How well do first-principles methods describe KYP4O12 (C2/c)?

Volume. Measurements give 12.97 Å³/atom (293 K, diffraction). Calculations give 12.64 Å³/atom with r2SCAN+rVV10 and 13.04 Å³/atom with r2SCAN.